First-principles data

## tetragonal BaMnSn2 [I4/mmm]
PBE results
magnetic moment per atom: 0.00 μB per atom

## monoclinic Al2Ni [C2/m], (001) biaxial strain, ε_∥ = -2.25%, ε_⊥ = 0
PBE results
theoretical band-gap energy: 0.00 eV

## tetragonal ordered W0.5Mo0.5O3 [P4mm], under 3 GPa pressure
PBEsol results
remark: doubtful
shortest O nearest-neighbour distance: 1.718 Å

## KScCd2F8 [Cm], +1.5% uniaxial strain along [010]
PBE results
remark: doubtful
unit cell dimension a: 17.24 Å

## trigonal As6Ga5In [P3m1]
PET-OMat-S (machine-learned potential) results
wavenumber of the lowest-lying optical phonon at the Brillouin zone centre (negative if imaginary): 32.78 cm⁻¹

## orthorhombic ordered Sn0.125Si0.375Ge0.5 [Pmm2], (001)-plane biaxial strain: -3%
r2SCAN results
E_strained − E_unstrained: 20.24 meV/atom
average in-plane stress (tensile positive): -4.793 GPa

## cubic AgLiSe [F-43m]
PBE+D3(BJ) results
enthalpy of formation: -0.65 eV per atom

## rhombohedral ordered Hf0.25Zr0.75N [R-3m]
PET-OMat-S (machine-learned potential) results
bulk modulus: 240 GPa

## orthorhombic Al3La2O9Y [Cmmm], (001)-plane biaxial strain: +2%
PBE results
theoretical direct band gap: 3.246 eV

## trigonal ordered ZrSe0.5Te1.5 [P3m1], +3% shear, axes [11-20] and [0001]
PBE results
N(E) within ~0.2 eV of E_F: 0.297 states/eV per atom

## monoclinic Al2InN3 [Cm], (100)-plane biaxial strain: -1.6%
PBE results
electron effective mass m*: 0.23 m_e

## TaNbSe5 [Imma]
MACE-MPA-0 (machine-learned potential) results
atomic volume: 28.3 Å³ per atom

## AlNbO4 [P2/c]
PBE results
remark: doubtful
directionally averaged hole effective mass (harmonic mean): 2.264 m_e

## tetragonal CoFeNi5Pt [P4/mmm], +2.4% [110] uniaxial strain
PBEsol results
N(E) within ~0.2 eV of E_F: 1.207 states/eV per atom
DOS spin polarization near E_F: -70.50 %
largest local spin magnetic moment μ_spin: 2.835 μB

## rhombohedral HfO6SnZn2 [R3], under 4 GPa pressure
GLLB-SC results
electron effective mass m*: 0.35 m_e

## tetragonal NbO4V [I-4m2], spins antiparallel between neighbouring (101) planes
PBE+rVV10L results
theoretical band-gap energy: 0.00 eV

## orthorhombic Rb2Se3 [Cmc2_1], -2.25% [010] uniaxial strain, lateral dimensions fixed
PBEsol results
average nearest-neighbor distance ⟨d_NN⟩: 2.796 Å
shortest Rb nearest-neighbour distance: 3.334 Å
longest Rb–neighbour distance in the first coordination sphere: 3.893 Å

## Hf3Si5C4Ge4 [Pm]
PET-OMAD-S (machine-learned potential) results
bulk modulus: 120 GPa

## orthorhombic Hf3O8Sn [Pmm2]
MACE-MPA-0 (machine-learned potential) results
enthalpy of formation: -3.17 eV per atom

## hexagonal GaMgNi4 [P-6m2], under 10 GPa pressure
rSCAN results
N(E) within ~0.2 eV of E_F: 0.634 states/eV per atom

## tetragonal Ag2Cu2SeTe [P4mm]
PET-OMAD-S (machine-learned potential) results
remark: without LO-TO splitting
top zone-centre optical mode: 161 cm⁻¹

## LiNbO3-type ZnGeO3 [R3c]
rigid-ion Morse (force field) results
atomic volume: 9.4 Å³ per atom

## trigonal Al4GaInN6 [P3m1]
GW (G0W0 from PBE) results
theoretical band-gap energy: 2.76 eV

## trigonal Al2MgO6Si [P-3m1], (0001)-plane biaxial strain: +3%
r2SCAN results
directionally averaged hole effective mass (harmonic mean): 1.378 m_e

## GaTe, nanosheet, under an in-plane biaxial strain of -0.75%
PBE+D3(BJ) results
wavenumber of the lowest-lying optical phonon at the Brillouin zone centre (negative if imaginary): 43.30 cm⁻¹

## dhcp Al [P6_3/mmc], P63/mmc symmetry prior to optimization
PBE results
atomic volume: 16.4 Å³ per atom
expt.: Al (Fm-3m): volume = 16.41 Å³/atom (diffraction)

## monoclinic GeN2OSi [P2_1], -2% [010] uniaxial strain
PBEsol results
mean ε_trans: 0.288 %

## spinel Cr2HgS4
revTPSS results
remark: doubtful: it includes the strain energy of another functional's geometry
enthalpy of formation: -0.58 eV per atom

## fluorite-type PtSn2
PBEsol results
enthalpy of formation: -0.48 eV per atom

## rhombohedral I2KLiO8 [R-3m], under 2.5 GPa pressure
PBEsol results
theoretical direct band gap: 1.871 eV

## rhombohedral C2CoMnO6 [R-3]
HSE03 results
magnetic moment per atom: 0.20 μB per atom

## monoclinic N8Si5Zr [Pm], lattice parameters set to GeSi5N8 values
PBE results
theoretical direct band gap: 3.105 eV